{"compound": "L12 Pt3Zn", "method": "rev-vdW-DF2", "lowest zone-center optical phonon frequency (negative if imaginary) [cm-1]": 107.6}
{"compound": "Mg2SSe5Zn4", "space_group": "P3m1", "system": "+1.6% biaxial strain in the (0001) plane", "method": "MACE-MPA-0+D3(BJ) (machine-learned potential)", "strain energy per atom [meV atom⁻¹]": 4.062, "mean in-plane stress (negative in compression) [GPa]": 1.700}
{"compound": "CuGeInS4", "space_group": "I-4", "system": "+1.2% biaxial strain in the (001) plane", "method": "GLLB-SC", "computed lowest direct bandgap [eV]": 2.494}
{"compound": "GeSiWZr", "space_group": "Pmm2", "system": "on the lattice of WTiSiGe", "method": "DFT (PBEsol)", "N(E) within ~0.2 eV of EF [states/eV per atom]": 0.363}
{"compound": "O4ScTa", "space_group": "Cmmm", "method": "DFT (PBE)", "harmonic average of the effective mass of holes over crystal directions [m₀]": 2.280, "VRH shear modulus G [GPa]": 93.19, "polycrystalline Young's modulus (Hill) [GPa]": 239.8, "Poisson's ratio (Voigt–Reuss–Hill average)": 0.287, "vL (polycrystal) [km/s]": 6.882}
{"compound": "CaNb2O6Sr", "space_group": "Fm-3m", "method": "MACE-MPA-0 (machine-learned potential)", "volume [Å³/atom]": 13.4}
{"compound": "CoCrFeSi", "space_group": "F-43m", "method": "MACE-MPA-0 (machine-learned potential)", "volume [Å³/atom]": 11.0}
{"compound": "GeSi7", "space_group": "R3", "method": "DFT-LDA", "N(E) within ~0.2 eV of EF [states/eV per atom]": 0.109}
{"compound": "ErPt5", "space_group": "P6/mmm", "method": "DFT (PBEsol)", "a [Å]": 5.287, "lattice constant c [Å]": 4.391, "ρ [g/cm³]": 17.85, "average distance from each atom to its closest neighbor [Å]": 2.722, "shortest bond length from Er to its first coordination sphere [Å]": 3.052, "maximum distance from Er to its first-shell neighbors [Å]": 3.436}
{"compound": "B4Ta2TiV", "space_group": "P2/m", "system": "on the lattice of Ta2TiVC4", "method": "DFT (PBE)", "N(E) within ~0.2 eV of EF [states/eV per atom]": 0.244}
{"compound": "GaS", "space_group": "P-6m2", "system": "on the lattice of GaSe", "experiment": "unstrained GaS (β, P63/mmc): highest zone-centre phonon 359.9 cm⁻¹ (298 K, A1g mode, Raman)", "method": "PBE+D3(BJ)", "remark": "without LO-TO splitting", "ω_max(Γ) [cm-1]": 332}
{"compound": "zincblende MgO", "experiment": "MgO (Fm-3m): volume 9.34 Å³/atom (diffraction)", "method": "PBEsol+U", "volume [Å³/atom]": 12.0}
{"compound": "Ti3Co3Ge2Si", "space_group": "P-62m", "system": "-3% biaxial strain in the (0001) plane", "method": "MACE-MPA-0 (machine-learned potential)", "strain energy per atom [meV atom⁻¹]": 13.86, "mean in-plane stress (negative in compression) [GPa]": -6.248}
{"compound": "NbS2Se2W", "system": "2D sheet, +1.5% biaxial strain in its plane", "method": "DFT (PBEsol)", "N(E) within ~0.2 eV of EF [states/eV per atom]": 0.549, "strain energy per atom [meV atom⁻¹]": 5.827, "mean in-plane stress (σxx + σyy)/2 (negative in compression) [N/m]": 2.093}
{"compound": "Al4Co2RhRu", "space_group": "Pmm2", "system": "+0.8% uniaxial strain along [010]", "method": "DFT (PBEsol)", "N(E) within ~0.4 eV of EF [states/eV per atom]": 0.404, "strain energy per atom [meV atom⁻¹]": 0.738, "uniaxial stress (+ tensile, − compressive) [GPa]": 2.500}
{"compound": "layered hexagonal AlN", "experiment": "AlN (P63mc): volume 10.43 Å³/atom (diffraction)", "method": "DFT (PBE)", "volume [Å³/atom]": 9.9}